We ran DFT (PBE) on NbI4 (niobium(IV) iodide) [P4/mcc, no. 124] and found that its Γ-point frequency of the computational cell's topmost phonon branch is 193.7 cm⁻¹.
We ran DFT (r2SCAN) on ZnCuO2 [P4mm] and found that its average Fermi velocity is 5.488 10⁵ m/s.
We ran CHGNet 0.3.0 (machine-learned potential) on MnNi2O3 [P-3m1, no. 164] and found that its Voigt–Reuss–Hill shear modulus is 47.73 GPa, its Young's modulus E in the Hill approximation is 123.5 GPa, its elastic constant C11 is 161.9 GPa, its elastic constant C12 is 66.10 GPa, its elastic constant C13 is 71.49 GPa and its elastic constant C33 is 153.9 GPa.
When Ti3VO6 [R3] is calculated with DFT (PBE), the largest single-site spin moment (m_max) is 1.807 Bohr magnetons.
When Sn3Ge3N8 [P-6, no. 174] ((0001) biaxial strain, ε = +3%) is calculated with DFT (PBE) (remark: doubtful: the gap is so narrow that the bands may be crossed or inverted), the computed Eg^dir is 0.077 eV.
We ran DFT (PBEsol) on Li2Mn2CoO8 [C2/m] (+1% biaxial strain in the (001) plane) (remark: doubtful) and found that its electronic DOS in a window of about ±0.4 eV centered on the Fermi energy is 0.373 states/eV per atom, its spin polarisation near the Fermi level is 71.49 %, its largest single-site spin moment (m_max) is 2.269 Bohr magnetons, its energy difference ΔE with respect to the unstrained lattice is 1.360 meV atom⁻¹ and its mean in-plane stress (negative in compression) is 2.470 GPa.
We ran DFT (PBE) on HfCoSi [F-43m, no. 216] (in the unit cell of VCoSi) and found that its electronic DOS in a window of about ±0.2 eV centered on the Fermi energy is 1.651 states/eV per atom, its average Fermi velocity is 1.755 10⁵ m/s and its largest single-site spin moment (m_max) is 0.000 Bohr magnetons.
When zinc-blende CdTe [F-43m] (-1.6% uniaxial strain along [001]) is calculated with PW91, the lowest optical-branch frequency at the BZ center (negative for an imaginary mode) is 142.0 cm⁻¹.
We ran rev-vdW-DF2 on Pt3PdGe2Si2 [Pm] (+1.6% uniaxial strain along [100]) and found that its computed energy gap is 0.00 eV.
When NbSiC2 [Pm] is calculated with DFT (LDA), the heat of formation is 0.10 eV/atom.
When BaCaZrTiO6 [F-43m, no. 216] is calculated with DFT (PBE), the computed energy gap is 2.42 eV.
When BaI2 (barium diiodide) [Pnma, no. 62] is calculated with DFT (PBEsol), the lowest optical-branch frequency at the BZ center (negative for an imaginary mode) is 24.79 cm⁻¹, the relative permittivity εr (electronic contribution, averaged over directions) is 4.616 and the polarization-averaged long-wavelength refractive index is 2.148.
When Li6NbAsO8 [P2, no. 3] (+1% uniaxial strain parallel to [010]) is calculated with DFT (PBEsol) (remark: doubtful), the hole conductivity effective mass (directional harmonic mean) is 1.880 mₑ.
When CaZnO2 [R-3m, no. 166] (R3m-type order, 50% pairs of dissimilar atoms) is calculated with SevenNet-0 (machine-learned potential), the cell volume per atom is 12.0 Å³ per atom.
We ran DFT (r2SCAN) on ThBi2 [P4/nmm, no. 129] and found that its cell volume per atom is 32.2 Å³ per atom. As measured, it has a volume of 31.27 Å³/atom (diffraction).
When Mg6SeTe5 [P3m1, no. 156] is calculated with DFT (PBE), the computed energy gap is 2.01 eV.